Computed values

vdW-DF-cx predicts that 2H-MoTe₂ (space group P6₃/mmc) (uniaxial strain ε = +2% along [112̄0]) has a ΔE vs. the undeformed cell of 3.483 meV per atom and a uniaxial stress σ (positive in tension) of 2.188 GPa.
PBEsol gives NbO₆RuSr₂ (space group P4/mmm) (at 1.5 gigapascals) an average DOS within approximately ±0.2 eV of the Fermi level of 0.305 states/eV per atom, a spin polarization near EF of 3.72 % and a max. atomic spin moment ms of 0.071 μ_B.
PET-OMat-S (machine-learned potential) predicts that CdPbSTe (space group R3m) has an elastic tensor component C44 of 2.63 GPa, a ν (Hill average) of 0.453, a polycrystalline longitudinal sound velocity of 2.668 km/s, a polycrystalline transverse sound velocity of 0.784 km/s and a Debye temperature from elastic constants of 80.24 K.
PBE gives zinc-blende AlP (space group F-43m) a computed direct band gap of 3.061 eV. Experiment gives it a smallest direct gap of 3.6 eV (298 K).
SevenNet-l3i5 (machine-learned potential) gives CdO₃Pb (space group R32) a volume per atom of 14.6 A^3/atom.
PET-MAD-S 1.6 (machine-learned potential) predicts that InNaO₈W₂ (space group I4̄) has an elastic tensor component C44 of 16.07 GPa, a ν (Hill average) of 0.396, a polycrystalline longitudinal sound velocity of 4.170 km/s, a polycrystalline transverse sound velocity of 1.729 km/s and a Debye temperature from elastic constants of 254.6 K.
PBE gives BiTaO4 (space group Cmc21) a formation energy of -2.24 eV per atom.
PBE predicts that Cd₂Cl₇K₃ (space group I4/mmm) (keeping the K₃Mn₂Cl₇ lattice) has a computed direct band gap of 3.118 eV.
PET-OMat-S (machine-learned potential) gives N₂SiZn (space group R3m) a Voigt–Reuss–Hill shear modulus of 91.02 GPa, a Hill-averaged Young's modulus of 229.8 GPa, an elastic tensor component C11 of 303.8 GPa, an elastic tensor component C12 of 100.0 GPa, an elastic tensor component C13 of 76.91 GPa and an elastic tensor component C33 of 336.4 GPa.
PBE+D3 predicts that delta-AlHO₂ (space group Pmn2₁) (at 2.5 gigapascals) has a volume per atom of 7.0 A^3/atom. In the lab, AlHO2 (Pmn21) at ambient pressure shows a volume of 7.05 Å³/atom (diffraction).
PBEsol predicts that AgFSSr (space group P4/nmm) (uniaxial strain ε = -1.2% along [001]) has a computed band gap Eg of 1.22 eV.
PBEsol predicts that Cs₂LiS₄V (space group Fddd) has a computed direct band gap of 1.572 eV.
PBEsol predicts that Ba₂O₆SnTi (space group P4/mmm) (keeping the Sr₂TiSnO₆ lattice) (remark: doubtful) has a me* of 0.62 m_e.
LDA predicts that CoPdPtRu (space group Pmmm) has an average DOS within approximately ±0.2 eV of the Fermi level of 1.678 states/eV per atom, a mean carrier speed at the Fermi energy of 2.870 10⁵ m/s, a spin polarization near EF of -13.41 % and a max. atomic spin moment ms of 1.559 μ_B.
vdW-DF gives Nb2Mo2CAs3 (space group P3m1) an average DOS within approximately ±0.2 eV of the Fermi level of 0.484 states/eV per atom.
PBEsol predicts that CoNiSi₄ (space group P4/mmm) (-2% (001) biaxial strain) has an average DOS within approximately ±0.2 eV of the Fermi level of 0.172 states/eV per atom, a ΔE vs. the undeformed cell of 8.187 meV per atom and a mean in-plane normal stress in the tension-positive convention of -5.036 GPa.
PBEsol gives Al₆Co₂NiRu₃ (space group Cmmm) a formation energy of -0.64 eV per atom.
PBE gives NaCl-type PSc a volume per atom of 18.7 A^3/atom. Experiment gives it a volume of 18.74 Å³/atom (diffraction).
optB88-vdW gives ordered Hf₀.₅Ti₀.₅S₂ (space group P3̄m1) (uniaxial [0001] strain of +2.4%, laterally clamped) a me* of 0.79 m_e.
PET-MAD-S 1.6 (machine-learned potential) gives GeTi (space group Fm3̄m) a Voigt–Reuss–Hill shear modulus of 43.63 GPa, a Hill-averaged Young's modulus of 115.4 GPa, an elastic tensor component C11 of 284.1 GPa, an elastic tensor component C12 of 20.83 GPa, an elastic tensor component C44 of 16.17 GPa and a ν (Hill average) of 0.323.
r2SCAN gives Cr₂Na₄O₁₂Ti₃ (space group P1) a magnetic moment of 0.19 μ_B/atom.
PBEsol predicts that vacancy-ordered double perovskite K2PtBr6 (space group Fm-3m) (-1.5% biaxial strain in the (001) plane) has a volume per atom of 28.3 A^3/atom. As measured, unstrained K2PtBr6 (Fm-3m) has a volume of 30.80 Å³/atom (diffraction).
rVV10 predicts that HfSnN2F2 (space group P-4m2) has a formation energy of -1.73 eV per atom.
GLLB-SC gives AlBN₂ (space group Pmm2) (at 1 gigapascals) a computed band gap Eg of 4.60 eV.